Calculated properties

monoclinic BiSeI (bismuth selenoiodide) in P21/m, No. 11, +1% biaxial strain in the (100) plane by rev-vdW-DF2 => mean atomic volume 36 Å3/atom; vs observed: unstrained BiSeI (Pnma): volume = 32.34 Å³/atom (293 K, diffraction)
tetragonal MnCoS2 in P-4m2, No. 115 by rev-vdW-DF2 => mean atomic volume 16 Å3/atom
hexagonal W3N in P6322, No. 182 by r²SCAN => mean atomic volume 13 Å3/atom
tetragonal KCuH3 in I4/mmm, No. 139 by PET-OMat-S (machine-learned potential) => mean atomic volume 12 Å3/atom
rhombohedral Mg2Fe3In in R-3m, No. 166 by PET-OMat-S (machine-learned potential) => mean atomic volume 16 Å3/atom
Ga4Al3InAs6Bi2 in Cm by PET-OMAD-S (machine-learned potential) => mean atomic volume 26 Å3/atom
ZrPt5Cu2 in I4/mmm by LDA => mean atomic volume 14 Å3/atom
tetragonal LaCoSiP in P4/nmm, No. 129 by HSE => mean atomic volume 19 Å3/atom